Simulation summary

* orthorhombic zirconium aluminum chromium oxide Zr6AlCrO2 (Amm2, no. 38): PBEsol volume per atom 16.4 Å^3/atom
* monoclinic SnAsS3 (C2/m, no. 12): LDA volume per atom 22.3 Å^3/atom
* rhombohedral magnesium gallium oxide Mg3Ga2O6 (R3m, no. 160): MACE-MPA-0 (machine-learned potential) volume per atom 11.5 Å^3/atom
* orthorhombic barium gold nitride Ba2AuN (Cmcm, no. 63), +2% isotropic strain within the (001) plane: r²SCAN volume per atom 28.0 Å^3/atom
* monoclinic La2CoSiGe (Cm, no. 8), -2.4% uniaxial deformation along [100]: PET-OMat-S (machine-learned potential) volume per atom 22.6 Å^3/atom
* monoclinic B5NPSb3 (Cm, no. 8): SevenNet-l3i5 (machine-learned potential) volume per atom 14.9 Å^3/atom
* CuV3O8 (C2/m), -1% biaxial strain in the (010) plane: SevenNet-l3i5 (machine-learned potential) volume per atom 12.7 Å^3/atom
* hexagonal titanium selenide TiSe2 (P6_3mc, no. 186), -2% isotropic strain within the (0001) plane: rev-vdW-DF2 volume per atom 21.4 Å^3/atom; vs expt.: unstrained TiSe2 (P-3m1): volume 21.60 Å³/atom (diffraction)
* rhombohedral vanadium cobalt nickel silicide VCoNiSi3 (R3m, no. 160): SevenNet-0 (machine-learned potential) volume per atom 13.4 Å^3/atom
* orthorhombic calcium zinc oxide CaZn2O3 (Immm, no. 71), at 20 gigapascals: MACE-MPA-0 (machine-learned potential) volume per atom 10.6 Å^3/atom
* hexagonal yttrium nickel boride YNi4B (P6/mmm, no. 191), at 5 gigapascals: r²SCAN volume per atom 11.8 Å^3/atom
* orthorhombic BaNiPb2 intermetallic (Cmcm, no. 63): SevenNet-l3i5 (machine-learned potential) volume per atom 29.5 Å^3/atom
* cubic LaPo (Fm-3m, no. 225): r2SCAN+SOC volume per atom 36.7 Å^3/atom
* trigonal zirconium carbide Zr2C (P-3m1, no. 164): r²SCAN volume per atom 17.5 Å^3/atom
* trigonal Hf4SnSe6Te4 (P3m1, no. 156): rev-vdW-DF2 volume per atom 27.4 Å^3/atom
* Sn3GeSi10 (R3m): PET-MAD-S 1.6 (machine-learned potential) volume per atom 23.3 Å^3/atom
* rhombohedral barium copper antimonide BaCu4Sb2 (R-3m, no. 166): PET-MAD-S 1.6 (machine-learned potential) volume per atom 20.4 Å^3/atom
* triclinic C6H12AgN2O8 (P-1, no. 2), at 8 gigapascals: r2SCAN+D3(BJ) volume per atom 7.3 Å^3/atom
* monoclinic Mo4WAl intermetallic (C2/m, no. 12), +2% isotropic strain within the (001) plane: PBEsol volume per atom 15.6 Å^3/atom
* rutile TaO2: SevenNet-l3i5 (machine-learned potential) volume per atom 12.0 Å^3/atom; vs expt.: TaO2 (I41/a): volume 11.31 Å³/atom (diffraction)
* V2PSe2 (R-3m): rev-vdW-DF2 volume per atom 17.5 Å^3/atom
* trigonal W3S2Se2Te2 (P3m1, no. 156), -2% isotropic strain within the (0001) plane: rev-vdW-DF2 volume per atom 21.1 Å^3/atom
* Ca2Co2N3 (C2/m), at 20 GPa: PBEsol volume per atom 10.8 Å^3/atom
* L10 VPt: HSE06 volume per atom 13.8 Å^3/atom; vs expt.: volume 14.08 Å³/atom (diffraction)